Task: estimate the r²SCAN result for indium mononitride (InN).
Answer: shear modulus (Hill average) 56.81 GPa, Young's modulus (Hill average) 150.1 GPa, elastic constant C11 223.2 GPa, elastic constant C12 109.9 GPa, elastic constant C13 90.49 GPa and elastic constant C33 228.7 GPa
In the lab, it shows a C12 of 104 GPa (wurtzite, 300 K). In the lab, InN (P63mc) shows a C11 of 225 GPa (film, grazing-incidence inelastic x-ray scattering), a C13 of 108 GPa (film, grazing-incidence inelastic x-ray scattering) and a C33 of 265 GPa (film, grazing-incidence inelastic x-ray scattering).

Task: estimate the r²SCAN result for CsK2Sb in Fm-3m (-3% biaxial strain in the (001) plane).
Answer: volume 39.1 Å³ per atom

Q: What does r²SCAN give for Ga2O3 in Pbcn?
A: The volume is 9.4 Å³ per atom.
Measurements on Ga2O3 (C2/m) find a volume of 10.44 Å³/atom (273 K, diffraction).

Task: estimate the r2SCAN+D3(BJ) result for Lu2CCl2 in R-3m (at 1.5 GPa).
Answer: lowest optical phonon at the zone centre (negative if imaginary) 94.68 cm⁻¹